Calculated properties

cubic diamond (C), uniaxially strained by +4.5% along [001] by r2SCAN meta-GGA → E(ε) − E(0) 37.16 meV/atom, uniaxial stress (tension positive) 46.89 GPa
kesterite Cu2ZnSnSe4, (001) biaxial strain, ε = -1.5% by SevenNet-0 (machine-learned potential) → volume 23.7 Å3/atom; vs expt.: unstrained Cu2ZnSnSe4 (I-42m): volume = 22.93 Å³/atom (diffraction)
CoPt2Ni3Si6 (space group P4mm, no. 99), (001) biaxial strain, ε = -0.5% by r2SCAN meta-GGA → N(E) within ~0.4 eV of EF 0.249 states/eV per atom
MoO2, freestanding sheet, in-plane εxx = εyy = +4% by RPBE → E(ε) − E(0) 63.56 meV/atom, mean in-plane stress (σxx + σyy)/2 (negative in compression) 10.20 N/m
delta2-MoN, under 10 GPa pressure by optB88-vdW → volume 9.9 Å3/atom; vs expt.: MoN (P63mc) at ambient pressure: volume = 10.01 Å³/atom (diffraction)
BiTaS2Se2 (space group P3m1, no. 156) by DFT-LDA → N(E) within ~0.2 eV of EF 0.676 states/eV per atom
Ru2PtNi (space group P4/mmm) by SevenNet-l3i5 (machine-learned potential) → volume 13.7 Å3/atom
h-BN (space group P6_3/mmc, no. 194), under 1 GPa pressure by GW (G₀W₀@PBE) → calculated direct gap Eg,dir 4.808 eV; vs expt.: BN (hexagonal layered, P63/mmc): smallest direct gap = 6.36 eV (film, 300 K, photocurrent excitation spectroscopy)
CaFe2Ga3 (space group Cmcm, no. 63) by GGA-PBE → largest local spin magnetic moment μ_spin 1.760 Bohr magnetons
ordered Sn0.125Si0.875C (space group P3m1, no. 156) by PET-OMAD-S (machine-learned potential) → bulk modulus B 200 GPa
ordered Ge0.5Si0.5O2 (space group I-4, no. 82), (001) biaxial strain, ε = +0.75% by PET-MAD-S 1.6 (machine-learned potential) → E(ε) − E(0) 0.189 meV/atom, mean in-plane stress (negative in compression) 0.268 GPa
Pt4S3Se4Te (space group Pm) by GLLB-SC → calculated VBM–CBM gap 0.25 eV
Mn7CrP2As4 (space group Cm, no. 8) by GGA-PBE → largest local spin magnetic moment μ_spin 2.600 Bohr magnetons
Ti2TaHfSi4 (space group Pmmm, no. 47) by GGA-PBE → heat of formation -0.43 eV per atom
YSc2In2N5 (space group R-3m, no. 166) by GGA-PBE (remark: doubtful: it includes the strain energy of another functional's geometry) → heat of formation -0.94 eV per atom
Nb4SiCN2 (space group C2/m, no. 12) by GGA-PBE → volume 13.6 Å3/atom
ordered Ba0.5Sr0.5HfO3 (space group P4/mmm, no. 123), (100) biaxial strain, ε = +2% by GGA-PBEsol → length of lattice vector c 8.414 angstrom, volumetric mass density 7.774 g/cm^3, ⟨dNN⟩ 2.239 angstrom, min. Hf–1NN distance 2.045 angstrom, longest Hf bond length in the first coordination shell 2.135 angstrom, ε⊥ (normal to the (100) plane) -0.841 %
trigonal Te (space group P3_121, no. 152) by PBE+D3 → minimum optical phonon frequency ω_min at the Γ point (imaginary modes negative) 82.30 cm⁻¹
ZrNbN2 (space group P4/mmm, no. 123), (001) biaxial strain, ε = +3.6% by AM05 → calculated VBM–CBM gap 0.00 eV
rock-salt PbSe (space group Fm-3m, no. 225), +1.6% [110] uniaxial strain, lateral dimensions fixed by GGA-PBE → calculated VBM–CBM gap 0.24 eV; vs expt.: unstrained PbSe (Fm-3m): band gap = 0.27 eV (powder, diffuse reflectance)
Sn2ScNbO6 (space group P4/mmm) by GGA-PBE → volumetric mass density 5.768 g/cm^3, ⟨dNN⟩ 2.149 angstrom, unit-cell edge length a 4.069 angstrom, length of lattice vector c 8.195 angstrom, mean distance d_avg of the 6 nearest atoms from the Sc site 2.066 angstrom
ordered TiS0.25Se1.75 (space group P3m1, no. 156) by rev-vdW-DF2 → volumetric mass density 5.085 g/cm^3, ⟨dNN⟩ 2.532 angstrom, unit-cell edge length a 3.502 angstrom, length of lattice vector c 23.86 angstrom, mean distance d_avg of the 6 nearest atoms from the Ti site 2.538 angstrom
InAl2PAs2 (space group I-4m2, no. 119) by r2SCAN meta-GGA → unit-cell edge length a 4.062 angstrom, length of lattice vector c 17.26 angstrom, volumetric mass density 4.077 g/cm^3, ⟨dNN⟩ 2.460 angstrom, min. As–1NN distance 2.454 angstrom, longest As bond length in the first coordination shell 2.604 angstrom
MnPtGe (space group P6_3/mmc, no. 194), ferromagnetic (10-10) sheets with alternating magnetization by GGA-PBE → volumetric mass density 11.72 g/cm^3, ⟨dNN⟩ 2.604 angstrom